ordered GaAs0.25P0.75 (P-43m, cubic) by PBEsol → volume per atom 20.7 Å3/atom
Al2Cu (I4/mcm, tetragonal), pressure: 9 GPa by PBEsol → volume per atom 13.5 Å3/atom; vs measured: Al2Cu (I4/mcm) at ambient pressure: volume = 14.96 Å³/atom (diffraction)
C4PbSi4Sn (Imm2, orthorhombic) by MACE-MPA-0 (machine-learned potential) (remark: without LO-TO splitting) → top zone-centre optical mode 717 1/cm
NbWS2Se2, sheet by PW91 → work function Φ 5.69 eV
In2NI (R3m) by PBE+D3(BJ) → volume per atom 25.8 Å3/atom
InAlN2 (P3m1), at 1.5 GPa by PBEsol → lowest zone-center optical phonon frequency (negative if imaginary) 141.5 1/cm
AlN, cell parameters taken from GaN by LDA → bulk modulus B 155 GPa; vs measured: AlN (wurtzite, P63mc): bulk modulus = 208 GPa (powder, high-pressure XRD)
W3MoS4Te4 (Pm) by PBE+D3(BJ) → ΔE_f -0.39 eV per atom